DFT (PBEsol) predicts that AgAl4 [I4/mmm] (on the lattice of CuAl4) has a near-Fermi-level density of states (DOS, window half-width ≈ 0.2 eV) of 0.309 states/eV per atom. r2SCAN meta-GGA predicts that TaNb<sub>2</sub>MoP<sub>4</sub> [#156] (on the lattice of TaW2MoP4) has a near-Fermi-level density of states (DOS, window half-width ≈ 0.2 eV) of 0.300 states/eV per atom. HISS gives TiMoC [R-3m] (on the lattice of TiNbC) a near-Fermi-level density of states (DOS, window half-width ≈ 0.2 eV) of 0.584 states/eV per atom. HSE06 hybrid DFT gives MgAu<sub>3</sub> [#139] (on the lattice of TiAu3) a near-Fermi-level density of states (DOS, window half-width ≈ 0.2 eV) of 0.240 states/eV per atom and a ⟨v<sub>F</sub>⟩ of 14.84 10⁵ m/s. rev-vdW-DF2 predicts that FePt<sub>2</sub>Ni [#123] (-2.25% uniaxial strain along [001], other dimensions held) has a near-Fermi-level density of states (DOS, window half-width ≈ 0.2 eV) of 0.945 states/eV per atom, a ⟨v<sub>F</sub>⟩ of 3.084 10⁵ m/s, a spin polarisation of the electronic states near the Fermi level of -55.83 %, a max. atomic spin moment m<sub>s</sub> of 3.060 Bohr magnetons, an E<sub>strained</sub> − E<sub>unstrained</sub> of 6.771 meV/atom and a uniaxial stress σ (positive in tension) of -7.111 GPa. WC predicts that Y2ZrAl6 [P6/mmm] has a near-Fermi-level density of states (DOS, window half-width ≈ 0.2 eV) of 0.331 states/eV per atom. vdW-DF3-opt2 predicts that NbS<sub>2</sub> [#160] (on the lattice of NbSe2) has a near-Fermi-level density of states (DOS, window half-width ≈ 0.2 eV) of 1.075 states/eV per atom and a ⟨v<sub>F</sub>⟩ of 1.836 10⁵ m/s. DFT-LDA gives MnGaGe [P4/nmm] a near-Fermi-level density of states (DOS, window half-width ≈ 0.2 eV) of 0.760 states/eV per atom, a spin polarisation of the electronic states near the Fermi level of -23.32 % and a max. atomic spin moment m<sub>s</sub> of 2.015 Bohr magnetons. In experiments on it, the ordered moment is 1.66 μB (Cu2Sb type, for Mn, M(I) site). LDA (VWN) gives AgAlTe<sub>2</sub> [#166] a near-Fermi-level density of states (DOS, window half-width ≈ 0.2 eV) of 0.386 states/eV per atom and a ⟨v<sub>F</sub>⟩ of 5.601 10⁵ m/s. SCAN predicts that La<sub>2</sub>ScSnN [#123] (remark: doubtful: the average over energy may be far from the value at the Fermi level itself, and can even change the other way) has a near-Fermi-level density of states (DOS, window half-width ≈ 0.2 eV) of 0.865 states/eV per atom. AM05 gives Ta [#229] (-1% uniaxial strain along [001]) a near-Fermi-level density of states (DOS, window half-width ≈ 0.2 eV) of 1.356 states/eV per atom, a ⟨v<sub>F</sub>⟩ of 5.901 10⁵ m/s, a direction-averaged Drude plasma frequency of 8.871 eV, an ω<sub>p</sub> (basal plane) of 8.801 eV, a Drude plasma energy ħω_p along the c axis of 9.010 eV and a (ρλ)_avg over directions of 4.229 10⁻¹⁶ Ω m². When unstrained Ta (Im-3m) is measured, the plasma energy is 7.2 eV (295 K, Drude fit). HSE06 hybrid DFT predicts that SrAu<sub>2</sub>Ga [#12] (on the lattice of SrCu2Ga) has a near-Fermi-level density of states (DOS, window half-width ≈ 0.2 eV) of 0.410 states/eV per atom and a ⟨v<sub>F</sub>⟩ of 8.251 10⁵ m/s. HSE12 gives Ba<sub>2</sub>CuAl<sub>2</sub> [#166] a near-Fermi-level density of states (DOS, window half-width ≈ 0.2 eV) of 0.630 states/eV per atom, a c<sub>11</sub> of 63.65 GPa, a c<sub>12</sub> of 16.00 GPa, a c<sub>13</sub> of 1.17 GPa, a c<sub>33</sub> of 34.54 GPa and a c<sub>44</sub> of -4.99 GPa. AM05 predicts that HgCdSTe [#160] (on the lattice of HgZnSTe) has a near-Fermi-level density of states (DOS, window half-width ≈ 0.2 eV) of 0.052 states/eV per atom. SOGGA gives AlB2-type HfB2 [P6/mmm] (+2% uniaxial strain along [1-100], other dimensions held) a near-Fermi-level density of states (DOS, window half-width ≈ 0.2 eV) of 0.097 states/eV per atom, an E<sub>strained</sub> − E<sub>unstrained</sub> of 7.277 meV/atom and a uniaxial stress σ (positive in tension) of 11.92 GPa. LDA (VWN) gives LuHCl [#166] a near-Fermi-level density of states (DOS, window half-width ≈ 0.2 eV) of 0.151 states/eV per atom. DFT-LDA predicts that CsCl-type VRu has a near-Fermi-level density of states (DOS, window half-width ≈ 0.2 eV) of 1.556 states/eV per atom and a ⟨v<sub>F</sub>⟩ of 3.157 10⁵ m/s. vdW-DF-C09 gives Nb4C2SeSTe2 [Cm] (+0.5% biaxial strain in the (100) plane) a near-Fermi-level density of states (DOS, window half-width ≈ 0.2 eV) of 0.182 states/eV per atom. r2SCAN meta-GGA predicts that PdAu<sub>3</sub> [#139] has a near-Fermi-level density of states (DOS, window half-width ≈ 0.2 eV) of 0.294 states/eV per atom, a direction-averaged Drude plasma frequency of 7.139 eV, an ω<sub>p</sub> (basal plane) of 7.110 eV, a Drude plasma energy ħω_p along the c axis of 7.196 eV, a (ρλ)_avg over directions of 10.40 10⁻¹⁶ Ω m² and an in-plane ρ<sub>0</sub> × λ (⊥ c) of 10.32 10⁻¹⁶ Ω m². r2SCAN+D3(BJ) predicts that Nb<sub>6</sub>MoW<sub>3</sub> [#38] has a near-Fermi-level density of states (DOS, window half-width ≈ 0.2 eV) of 0.775 states/eV per atom. MS-PBEl gives BaAu<sub>2</sub>Sn<sub>2</sub> [#139] (+1.5% shear strain between [110] and [001]) a near-Fermi-level density of states (DOS, window half-width ≈ 0.2 eV) of 0.443 states/eV per atom, an E<sub>strained</sub> − E<sub>unstrained</sub> of 0.615 meV/atom and a τ of 0.502 GPa. r2SCAN meta-GGA predicts that LiGeSb [P63mc] has a near-Fermi-level density of states (DOS, window half-width ≈ 0.2 eV) of 0.108 states/eV per atom. LDA (VWN) predicts that SrMgZnIn<sub>2</sub> [#119] has a near-Fermi-level density of states (DOS, window half-width ≈ 0.2 eV) of 0.458 states/eV per atom. rSCAN gives TaAgGa<sub>2</sub> [#123] a near-Fermi-level density of states (DOS, window half-width ≈ 0.2 eV) of 0.253 states/eV per atom.